Calculated properties

Task: estimate the HISS+SOC result for Zn5SSe2Te2 (I-4m2, no. 119).
Answer: calculated E_g 2.09 eV

Q: What does r2SCAN+rVV10 give for NiAg7Al8 (Pm-3m, no. 221) (remark: doubtful: the cell and its end members may not have kept one structure)?
A: The mixing enthalpy with respect to Pm-3m NiAl and Pm-3m AgAl is 5.672 meV per atom.

Q: What does r2SCAN give for Mg2Ir3Zn3 (Amm2, no. 38)?
A: The a is 2.866 Å, the b is 11.85 Å and the c-axis lattice parameter is 6.999 Å.

Q: What does HSE06 give for Sc2SnN (11-20) (R-3m, no. 166) (6.5 Å thick layer)?
A: The calculated E_g is 0.00 eV.

Task: estimate the r2SCAN result for a phosphorus atom occupying an oxygen lattice site (PO) in Cu6MoO8 (Pm-3, no. 200) (1-in-16 replacement) (remark: doubtful: the cells may be in different spin or electronic states, so their differences needn't come from the stated change).
Answer: DOS within ~0.4 eV of E_F 0.376 states/eV per atom, degree of spin polarisation around E_F -14.98 % and total magnetic moment per cell 2.948 Bohr magnetons

Task: estimate the PBEsol result for a bismuth atom occupying an yttrium lattice site (BiY) (12-fold site) in YSi3 (I4/mmm, no. 139) (1-in-8 replacement) (remark: doubtful).
Answer: ΔE_sub 4.27 eV

Q: What does r2SCAN give for a neutral Pd-on-Sc antisite (4-fold site) in Sc6PdSi2 (P31m) (27-atom cell)?
A: The mean outward NN displacement Δr around the defect is 0.037 Å and the largest displacement of a host atom is 0.323 Å.

Q: What does PBEsol give for In2NAs (Pmc21, no. 26)?
A: The cell volume per atom is 21.0 Å³ per atom.

Task: estimate the HSE06 result for Zr4NbC4 (0 0 1) (I4/m, no. 87) (4.7 Å thick layer).
Answer: calculated E_g 0.00 eV

Task: estimate the r2SCAN+rVV10 result for a germanium atom occupying an aluminum lattice site (GeAl) in tau-MnAl (P4/mmm, no. 123) (1-in-16 replacement) (remark: doubtful: it includes the strain energy of another functional's geometry).
Answer: ΔE_sub 0.43 eV

Task: estimate the HSE06 result for Pd2CoNi3Sn8 (P1, no. 1).
Answer: calculated E_g 0.00 eV

Task: estimate the PBEsol result for MgPtIn (F-43m, no. 216).
Answer: DOS within ~0.2 eV of E_F 0.446 states/eV per atom, ⟨v_F⟩ 8.919 10⁵ m/s, polycrystalline shear modulus in the Voigt-Reuss-Hill approximation 23.95 GPa, modulus of elasticity (Hill average) 66.15 GPa, elastic constant C11 127.1 GPa and elastic constant C12 75.42 GPa

Task: estimate the r2SCAN result for a neutral gallium-on-tin antisite defect (GaSn) in Fe3GaSn2 (P6/mmm, no. 191) (36-atom supercell).
Answer: calculated electronic gap between occupied and empty levels 0.000 eV

Task: estimate the HSE06 result for the (010) surface of V5Ir (Cmmm) (12.5 Å film) (remark: doubtful: it includes the strain energy of another functional's geometry).
Answer: surface energy σ 3.41 J/m²

Task: estimate the HSE06 result for a germanium atom occupying a phosphorus lattice site (GeP) (next to 2 Al and 2 B) in GaAl3B2P6 (C2, no. 5) (1-in-18 replacement) (remark: doubtful).
Answer: calculated largest eigenvalue gap in the neighborhood of the Fermi level 0.429 eV

Task: estimate the HSE06 result for Ag2HgGeS2Se2 (Fmm2, no. 42).
Answer: a 8.065 Å, b 8.267 Å, c-axis lattice parameter 12.01 Å, density 5.897 g/cm3, nearest-neighbor distance averaged over all atoms 2.400 Å and shortest nearest-neighbor distance 2.240 Å

Task: estimate the HSE06+D3 result for an isolated sheet of SbSe2 (C2/m, no. 12) (1-layer-thick film).
Answer: CBM depth below vacuum 3.79 eV

Task: estimate the r2SCAN result for a neutral arsenic monovacancy (VAs) in Li3As (P63/mmc, no. 194) (As-rich environment, 24 atoms per supercell).
Answer: ΔE_f 4.30 eV

Task: estimate the r2SCAN+D4 result for LaAg2Al2 (1 0 0) (I4/mmm, no. 139) (4.5 Å thick layer).
Answer: surface energy σ 1.31 J/m²

Task: estimate the HSE06 result for a nickel atom occupying a platinum lattice site (NiPt) (7-fold site) in Nb4Pt5Sn5 (P1, no. 1) (1-in-10 replacement).
Answer: calculated largest eigenvalue gap in the neighborhood of the Fermi level 1.235 eV and calculated electronic gap between occupied and empty levels 1.235 eV

Q: What does LDA give for RbMo3Se3 (0001) (P63/m, no. 176) (4.5 Å thick layer)?
A: The ionization potential (IP) is 4.59 eV.

Task: estimate the SCAN result for MgAl2S4 (I-42m, no. 121).
Answer: calculated E_g 3.46 eV
In experiments on MgAl2S4 (Pnma), the optical gap is 4.33 eV (at 13 K, by optical absorption, on a single crystal).

Task: estimate the r2SCAN result for a neutral Pt vacancy (site 3 of 4) in MoPt9In2 (P4/mmm) (24-atom cell, from the pure elements).
Answer: ΔE_f 1.10 eV

Task: estimate the SevenNet-0 (machine-learned potential) result for a titanium atom occupying a niobium lattice site (TiNb) in TaNbRu4Rh2 (P4/mmm, no. 123) (1-in-4 replacement).
Answer: ΔE_sub -0.54 eV

Q: What does r2SCAN give for a copper atom occupying a germanium lattice site (CuGe) in spinel Mg2GeO4 (25% Cu-doped)?
A: The calculated largest eigenvalue gap in the neighborhood of the Fermi level is 2.948 eV and the calculated electronic gap between occupied and empty levels is 0.246 eV.
In the lab, Mg2GeO4 (spinel, Fd-3m) shows an optical gap of 5.1 eV (film, spectroscopic ellipsometry).

Task: estimate the r2SCAN result for MoIr3 (P63/mmc).
Answer: a 5.503 Å and c-axis lattice parameter 4.387 Å
Measurements on it find a = 5.487, c = 4.385 Å (polycrystal, X-ray powder diffraction).

Q: What does PBEsol give for a neutral Te vacancy in Ir2AuTe4 (Fd-3m) (56-atom cell, from the pure elements)?
A: The ΔE_f is 2.95 eV.

Q: What does PBEsol give for NaLiTe (0 0 1) (Pnma, no. 62) (8.3 Å thick layer)?
A: The CBM depth below vacuum is 1.91 eV.

Q: What does r2SCAN give for a selenium atom occupying a tellurium lattice site (SeTe) (4-fold site) in ZrTiTe3 (P-1, no. 2) (1-in-18 replacement)?
A: The ΔE_sub is -0.73 eV.

Q: What does r2SCAN give for BaInGa2Ge (1 0 0) (C2, no. 5) (9.7 Å thick layer) (remark: doubtful: it includes the strain energy of another functional's geometry)?
A: The surface energy σ is 0.49 J/m².

Q: What does optB86b-vdW give for Mg substituting for Ti in LiNbO3-type ZnTiO3 (R3c) (25% Mg)?
A: The total magnetic moment per cell is 1.996 Bohr magnetons and the largest single-site spin moment (m_max) is 0.330 Bohr magnetons.

Q: What does WC give for the (010) surface of Ba3Cu2O5 (Immm) (4.0 Å film)?
A: The CBM depth below vacuum is 2.76 eV.